According to GW (G₀W₀@PBE), alpha-quartz GeO$_{2}$ (space group P3$_{2}$21) has a calculated VBM–CBM gap of 5.97 eV. As measured, it has a band gap of 6.6 eV (hexagonal, quartz type).
According to HSEsol, O$_{4}$TaY (space group P-4m2) has a calculated VBM–CBM gap of 3.84 eV. Experiment gives O4TaY (phase not stated) an optical gap of 5.0 eV (luminescence excitation spectrum).
At the BLYP level, MnSe (space group R-3m) (at 6 GPa) shows a calculated VBM–CBM gap of 0.40 eV. Measurements on MnSe (NaCl type, Fm-3m) at ambient pressure find a band gap of 2.5 eV.
At the DFT (PBE) level, ordered Ta$_{0.5}$Nb$_{0.5}$Al$_{3}$ (space group C2/m) shows a calculated VBM–CBM gap of 0.00 eV.
According to DFT-LDA, La2Ag4AlGa (space group R-3m) has a calculated VBM–CBM gap of 0.00 eV.
According to DFT (PBE), ordered AlP$_{0.75}$As$_{0.25}$ (space group Amm2) has a calculated VBM–CBM gap of 1.35 eV.
According to DFT (PBE), TaTiIr2 (space group P4/mmm) has a calculated VBM–CBM gap of 0.00 eV.
According to DFT (PBE), TiP2S6 (space group Fdd2) has a calculated VBM–CBM gap of 1.38 eV.
At the HSE06@PBE level, H2O (space group Cmc21) shows a calculated VBM–CBM gap of 7.44 eV. In the lab, H2O (ice, P63/mmc) shows an optical gap of 7.4 eV (ultraviolet absorption edge).
According to GW (G₀W₀@PBE), cubic perovskite CsF$_{3}$Mg has a calculated VBM–CBM gap of 10.60 eV.
According to r2SCAN meta-GGA, N$_{3}$TaW$_{2}$ (space group P-62c) has a calculated VBM–CBM gap of 0.00 eV.
According to GFN1-xTB (tight binding), ordered W$_{0.5}$Mo$_{0.5}$Se$_{2}$ (space group Pmma) (+1% biaxial strain in the (001) plane, other dimensions held) has a calculated VBM–CBM gap of 1.25 eV. When W0.5Mo0.5Se2 (monolayer, P63/mmc) is measured, the optical gap is 1.65 eV (monolayer, 12 K, photoluminescence).
At the RPBE level, InAlAs2 (space group Amm2) shows a calculated VBM–CBM gap of 0.00 eV.
According to PBE+D3, ordered Mg$_{0.25}$Zn$_{0.75}$S$_{0.5}$Se$_{0.5}$ (space group P3m1) has a calculated VBM–CBM gap of 1.72 eV.
According to DFT (PBEsol), delta-MoN (space group P63mc) (+3% uniaxial strain along [0001]) has a calculated VBM–CBM gap of 0.00 eV. Experimentally, unstrained MoN (P63mc) has a band gap of 0 eV (a metal, no gap).
According to B3LYP, ordered YScAl$_{0.5}$In$_{1.5}$N$_{4}$ (space group P2) (+1.5% uniaxial strain along [001]) has a calculated VBM–CBM gap of 2.47 eV.
At the GW (G₀W₀@PBE) level, antifluorite Li$_{2}$Se (+1% biaxial strain in the (110) plane) shows a calculated VBM–CBM gap of 4.49 eV.
According to HSE06@PBE, cubic F$_{2}$Sr (space group Fm-3m) (-1% biaxial strain in the (110) plane) has a calculated VBM–CBM gap of 9.14 eV.
According to HSE06@PBE, Ga$_{2}$S$_{4}$Zn (space group I-42m) has a calculated VBM–CBM gap of 2.81 eV.
According to HSE06@PBE, rhombohedral CdO$_{3}$Sn (-1.5% biaxial strain in the (0001) plane, other dimensions held) has a calculated VBM–CBM gap of 2.90 eV. Experiment gives unstrained CdO3Sn (ilmenite, R-3) a band gap of 3.07 eV.
According to DFT-LDA, GeIrNiSi (space group Pm) has a calculated VBM–CBM gap of 0.00 eV.
According to DFT (PBEsol), La2Sc2PbSi (space group I4mm) (on the lattice of La2Sc2GeSi) has a calculated VBM–CBM gap of 0.00 eV.
According to DFT (PBE), ordered Mg$_{0.625}$Cd$_{0.375}$S (space group P222) (-1% uniaxial strain along [100]) has a calculated VBM–CBM gap of 2.43 eV.
According to HSE06@PBE, S$_{3}$SnSr (space group R3m) has a calculated VBM–CBM gap of 0.68 eV.